In2GaP3 (P3m1)
functional: GFN1-xTB (tight binding)
cell volume per atom: 24.9 Å³ per atom

InLiO (C2/m), at 2 GPa
functional: r²SCAN
cell volume per atom: 15.8 Å³ per atom

GeSi2 (P-3m1)
functional: PET-OMat-S (machine-learned potential)
cell volume per atom: 21.4 Å³ per atom

AlGa2GdO6 (R3)
functional: PBEsol
cell volume per atom: 10.3 Å³ per atom

MgZnSe2 (P3m1), +1.5% uniaxial strain along [0001]
functional: PBEsol+D3
cell volume per atom: 24.4 Å³ per atom

KSe2V (R3m)
functional: PET-OMat-S (machine-learned potential)
cell volume per atom: 24.1 Å³ per atom

B1 CSi, (001) plane strained biaxially by +2%
functional: PBE
cell volume per atom: 8.5 Å³ per atom
observed: unstrained CSi (R3m): volume 10.34 Å³/atom (diffraction)

perovskite MgGeO3 (Pnma)
functional: PBE+D3
cell volume per atom: 9.6 Å³ per atom
observed: MgGeO3 (C2/c): volume 10.88 Å³/atom (293 K, diffraction)

tetragonal GeS2 (I-42d)
functional: PBE
cell volume per atom: 25.6 Å³ per atom
observed: volume 22.88 Å³/atom (diffraction)

Co3RuSi8 (R-3m), under an applied pressure of 4 GPa
functional: PBEsol
cell volume per atom: 12.8 Å³ per atom

rutile (O2Ti), (001) plane strained biaxially by -0.5%
functional: PBEsol
cell volume per atom: 10.3 Å³ per atom
observed: unstrained O2Ti (P42/mnm): volume 10.38 Å³/atom (diffraction)

TaNb2N3 (P21/m), +1% uniaxial strain along [001]
functional: PBEsol
cell volume per atom: 10.5 Å³ per atom

ZnCuSn2O6 (Cm)
functional: PBE
cell volume per atom: 13.7 Å³ per atom

HgS3Zn2 (P3m1)
functional: r²SCAN
cell volume per atom: 21.6 Å³ per atom

Ge5PbSn2 (P3m1)
functional: r²SCAN
cell volume per atom: 27.9 Å³ per atom

Si3C2 (Imm2), at 10 GPa
functional: PET-MAD-S 1.6 (machine-learned potential)
cell volume per atom: 11.1 Å³ per atom

Ca4Fe6MoO16 (Fmm2)
functional: PBE+U
cell volume per atom: 17.5 Å³ per atom

Li2CrF6 (P42/mnm)
functional: PET-OMat-S (machine-learned potential)
cell volume per atom: 10.8 Å³ per atom
observed: Li2CrF6 (P21/c): volume 10.38 Å³/atom (diffraction)

FeNi4Pd2Pt (Pmm2)
functional: PBEsol
cell volume per atom: 12.3 Å³ per atom

Zn7CdS8 (P3m1)
functional: PBE
cell volume per atom: 20.9 Å³ per atom

Ga2P3Tl (I-4m2)
functional: PET-OMat-S (machine-learned potential)
cell volume per atom: 23.2 Å³ per atom

LuTeVO6 (P-31c)
functional: PBE+U
cell volume per atom: 12.6 Å³ per atom

ordered Si0.5Ge0.5 (I-4m2)
functional: GFN1-xTB (tight binding)
cell volume per atom: 17.9 Å³ per atom

Al3GaN8Sc4 (Pm), uniaxial strain ε = +1% along [100]
functional: PBEsol
cell volume per atom: 10.1 Å³ per atom

ordered Hf0.25Zr0.75Se2 (C2/m), uniaxial strain ε = -1.2% along [100]
functional: r²SCAN
cell volume per atom: 25.9 Å³ per atom

wurtzite GaP (P6_3mc)
functional: PBE+D3
cell volume per atom: 20.8 Å³ per atom
observed: GaP (F-43m): volume 20.24 Å³/atom (diffraction)

MnNd2O4 (Fmmm)
functional: rigid-ion Morse (force field)
remark: doubtful: it relaxed to a cell whose proportions differ from the given one's by over 8%
cell volume per atom: 14.4 Å³ per atom

Ru2CoNi (P3m1)
functional: PBE
cell volume per atom: 12.6 Å³ per atom

Ni5Pt2 (R-3m), ↑↓↑↓ spin stacking of (11-20) planes
functional: PBEsol
cell volume per atom: 12.0 Å³ per atom

N6Ta3VW2 (Pmm2), (001) plane strained biaxially by +1.5%
functional: PET-OMAD-S (machine-learned potential)
cell volume per atom: 10.3 Å³ per atom

Ba2O8Si2Zr (P4bm), (001) plane strained biaxially by +1.5%
functional: PET-MAD-S 1.6 (machine-learned potential)
cell volume per atom: 15.5 Å³ per atom

rhombohedral Sb2Se3 (R-3m)
functional: PBE+D3
cell volume per atom: 27.4 Å³ per atom
observed: Sb2Se3 (Pnma): volume 27.09 Å³/atom (diffraction)